First-principles data

compound; symmetry; theory; result; measured
Sc2HfNi4Ge2Si2; Immm; DFT-r2SCAN; heat of formation -0.83 eV/atom; -
Ca3Ga4Al4; Immm; DFT-r2SCAN; "n(Ga 4s) per atom summed over filled states 1.2; DOS-weighted average of E − E_F over occupied Ga 4s states -6.81 eV; n(Ga 4p) per atom summed over filled states 2.7; DOS-weighted average of E − E_F over occupied Ga 4p states -2.77 eV; n(Al 3p) per atom summed over filled states 2.2; DOS-weighted average of E − E_F over occupied Al 3p states -3.81 eV"; -
RhUS3; Pnma; DFT-r2SCAN; "B/G ratio 2.37; longitudinal acoustic velocity 4.58 km s⁻¹; transverse sound velocity 2.38 km s⁻¹; v_m 2.66 km s⁻¹; Θ_D 299 K; theoretical minimum κ_L 0.74 W/(m·K)"; -
MnFeB2; Pmn21; DFT-r2SCAN; "magnetization 1.48 T; spin polarization at E_F -30 %"; MnFeB2 (alloy, Pnma): saturation moment per atom 0.6816 μB (magnetometry)
LiCd2MoF8; Cmmm; r2SCAN+U; "effective mass of holes in the a direction 3.4 m0; m_h* along b 26 m0"; -
La2Zn2Al; C2/m; DFT-r2SCAN; "free-carrier plasma frequency 2.20 eV; root mean square (RMS) electron velocity on the Fermi surface 2.84 ×10⁵ m/s; ρ_0λ product 31.0 ×10⁻¹⁶ Ω m²; lowest free-carrier plasma energy 2.09 eV; largest principal plasma frequency 2.34 eV; ρ_0λ along the best axis 28.2 ×10⁻¹⁶ Ω m²"; -
HfZr2In; P4/mmm; DFT-r2SCAN; "free-carrier plasma frequency 4.45 eV; root mean square (RMS) electron velocity on the Fermi surface 4.45 ×10⁵ m/s; ρ_0λ product 12.1 ×10⁻¹⁶ Ω m²; lowest free-carrier plasma energy 4.32 eV; largest principal plasma frequency 4.52 eV; ρ_0λ along the best axis 11.0 ×10⁻¹⁶ Ω m²"; -
SrScPd; P4/nmm; DFT-r2SCAN; "unsigned quadrupole coupling constant (QCC) of Sc 9.34 MHz; highest NQR transition frequency for Sc 2.00 MHz; V_zz at the Pd nucleus -8.24 ×10²¹ V/m²; Pd quadrupolar asymmetry parameter η_Q 0.00; unsigned quadrupole coupling constant (QCC) of Pd 131 MHz; highest NQR transition frequency for Pd 39.4 MHz"; -